DFT results

r²SCAN+rVV10 run on Ta2NbCN2 in P3m1, B substituting for N (next to 6 Ta), 1 in 8 (remark: doubtful: it includes the strain energy of another functional's geometry) finished: substitution energy = 3.85 eV
DFT (PBEsol) run on Co4CuAg5Al4 in P-1 finished: volume = 13.6 Å³/atom
r2SCAN meta-GGA run on orthorhombic PtSi in Pnma finished: volume = 15.1 Å³/atom [lab value: volume 14.79 Å³/atom (diffraction)]
HSEsol run on MgCd2SSe2 in Immm, no. 71, (010) slab, thickness t = 11.0 Å finished: ionization potential = 5.75 eV
HSEsol run on Pt2Si3 in P63/mmc, no. 194, Na at the Si position (6-fold site), site fraction 1/18 finished: density of states within about 0.4 eV of the Fermi level = 0.244 states/eV per atom
rev-vdW-DF2 run on LuIn8As9 in R3m, far pair (remark: doubtful: it includes the strain energy of another functional's geometry) finished: interaction energy of the pair (negative for attraction) = -0.002 eV
r²SCAN+D3(BJ) run on Pd2ZnIn in Fm-3m, (110) surface, 6.7 Å film finished: surface energy = 1.41 J/m2
SOGGA run on UAu2Sn in R-3m, no. 166, Ni at the Au position, site fraction 1/16 finished: density of states within about 0.4 eV of the Fermi level = 1.677 states/eV per atom, spin polarisation near the Fermi level = 0.42 %, net spin moment of the cell = 0.102 μB, largest spin moment on one atom = 2.054 μB
DFT-LDA run on AgAl3 in P4/nmm, no. 129, (100) slab, thickness t = 10.1 Å finished: density of states within about 0.2 eV of the Fermi level = 0.418 states/eV per atom
EAM (force field) run on FeCoPt2 in I4/mmm, no. 139 finished: elastic constant C44 = 93.55 GPa, Poisson's ratio (Hill average) = 0.376, longitudinal speed of sound in a polycrystal = 4.321 km/s, transverse speed of sound in a polycrystal = 1.924 km/s, elastic Debye temperature = 276.0 K
DFT (PBEsol) run on Ga5AlP2Sb4 in P1, neutral Ga vacancy (site 1 of 3), 24-atom cell, from the pure elements finished: formation energy = 2.23 eV
DFT (PBEsol) run on TaIr2Ga, (100) film, about 8 Å thick ({110} on the underlying tetragonal axes) (remark: doubtful) finished: density of states within about 0.2 eV of the Fermi level = 0.650 states/eV per atom
r2SCAN meta-GGA run on In3Ga4P5As2 in Cm, no. 8, neutral P antisite on the As site (next to 1 Ga and 3 In), 42 atoms/cell finished: mean outward shift of the defect site's first shell of neighbours = -0.061 Å, largest shift of a host atom = 0.062 Å
r²SCAN+rVV10 run on wurtzite AlN in P63mc, V substituting for Al, 1 in 36 finished: theoretical widest gap near the Fermi level = 2.287 eV, theoretical gap between filled and empty levels = 1.749 eV [lab value: undoped AlN (wurtzite, P63mc): band gap 6.2 eV (300 K, direct)]
DFT-LDA run on Cu8Al3 in C2/m, no. 12 finished: density of states within about 0.4 eV of the Fermi level = 0.270 states/eV per atom
MS-B86bl run on AgCu3Al6 in P3m1, no. 156, Zn at the Cu position (site 1 of 3), site fraction 1/12 (remark: doubtful: it includes the strain energy of another functional's geometry) finished: substitution energy = 1.07 eV
DFT (PBEsol) run on Ga5AlP2As4 in P3m1, no. 156, neutral vacancy on the Ga sublattice (site 2 of 5), 36-atom cell, chemical potentials of the pure elements (remark: doubtful) finished: formation energy = 3.95 eV
r²SCAN50 run on CaZrF6 (calcium hexafluorozirconate) in Cmme, no. 67, neutral vacancy on the Ca sublattice, 32 atoms/cell finished: theoretical gap between filled and empty levels = 6.429 eV, net spin moment of the cell = 2 μB, largest spin moment on one atom = 0.510 μB
DFT (PBEsol) run on Rb2AuCuTe2, film with its surfaces parallel to the (100) planes, thickness: approx. 8 Å, indexing: ordered cell (remark: doubtful) finished: share of 589 nm light that the free film absorbs = 2.588 %
r²SCAN+SOC run on Nb3Al2 in P4/mbm, no. 127, (100) slab, thickness t = 13.9 Å (remark: doubtful: it includes the strain energy of another functional's geometry) finished: surface energy = 2.64 J/m2
MVS run on Cs2RbIn9 in I-4m2, no. 119 finished: theoretical band gap = 0.42 eV
r2SCAN meta-GGA run on NiZrGeAs in P4/nmm, no. 129 finished: density of states within about 0.4 eV of the Fermi level = 0.634 states/eV per atom
DFT (PBEsol) run on Fe7Ni in I4/mmm, no. 139, Mn at the Fe position (site 2 of 3), site fraction 1/28 finished: lattice constant a = 3.946 Å, lattice constant c = 11.25 Å, mean distance from the doped site to its 8 nearest neighbours = 2.405 Å, change in volume per atom = -0.395 %
MACE-MPA-0 (machine-learned potential) run on Lu2O2Se (lutetium oxyselenide) in P63/mmc, no. 194 finished: formation energy = -3.26 eV/atom
TM run on Ni3Sb in Pm-3m, no. 221, (111) slab, thickness t = 4.2 Å (remark: doubtful: it includes the strain energy of another functional's geometry) finished: surface energy = 1.66 J/m2
HSE06 hybrid DFT run on Hf5Si3 in P63/mcm, Zn substituting for Si, 1 in 12 (remark: doubtful: it includes the strain energy of another functional's geometry) finished: substitution energy = 1.73 eV
DFT-LDA run on KYRuH6 in F-43m, no. 216, Sr at the K position, site fraction 1/8 (remark: doubtful: it includes the strain energy of another functional's geometry) finished: substitution energy = -1.34 eV
BLYP run on Ga3Al2P4Sb in Imm2, (010) surface, 7.9 Å film finished: theoretical band gap = 0.70 eV
HISS run on Rh7Co in Fm-3m, no. 225, neutral Co antisite on the Rh site (next to 2 Co and 10 Rh), 32 atoms/cell (remark: not the ground state) finished: density of states within about 0.4 eV of the Fermi level = 0.616 states/eV per atom, spin polarisation near the Fermi level = -3.87 %, largest spin moment on one atom = 2.563 μB
DFT (PBEsol) run on PbZrF6 (lead hexafluorozirconate), film with its surfaces parallel to the (110) planes, thickness: approx. 9 Å finished: theoretical smallest direct gap = 5.270 eV
DFT (PBEsol) run on monoclinic indium vanadate in C2/m, no. 12, Ge at the In position (site 2 of 2), site fraction 1/4 (remark: doubtful) finished: substitution energy = 1.44 eV
PET-OMat-S (machine-learned potential) run on TlNiGaF6 in P312, no. 149 finished: volume = 16.7 Å³/atom